compound; space group; theory; atomic volume [Å3/atom]; experimental value
Sc2S2Te; Immm; PET-OMat-S (machine-learned potential); 25.3; -
Heusler MnCo2Si; Fm-3m; DFT-LDA; 10.5; volume 11.09 Å³/atom (diffraction)